Simulation summary

At the GGA-PBEsol level, In3S5Sc2TeY in #8 (remark: doubtful) shows a harmonic average of the effective mass of holes over crystal directions of 0.609 m₀. According to GGA-PBEsol, Be2PN3 in Cmc21 has a vt (polycrystal) of 7.507 km s⁻¹ and a Debye temperature ΘD from the average sound velocity of 1242 K. At the PET-MAD-S 1.6 (machine-learned potential) level, AgHg2AlSe2S2 in Cm (remark: without LO-TO splitting) shows a highest Γ-point phonon frequency of 443 1/cm. Experimentally, unstrained ScVO4 (I41/amd) has an optical gap of 3.49 eV (77 K, lowest band of the luminescence excitation spectrum). At the DD-r²SCANH level, scheelite-type scandium vanadate in #88 ((001) in-plane biaxial strain of +0.75%) shows a calculated band gap Eg of 4.36 eV.